Calculated properties

Compound  Symmetry  Method  Result  observed
Li4Ge2I7Br  Pm  r²SCAN  total magnetic moment per atom 0.0 μB/atom  -
CsNa(IO3)2  R3  HSE  calculated band-gap energy 4.7 eV  -
HgCdSi2As4  I-4  r²SCAN  m_e* 0.06 m0  -
KLaTe2  P-3m1  r2SCAN+rVV10  volume 39 Å³/atom  KLaTe2 (R-3m): volume = 38.36 Å³/atom (diffraction)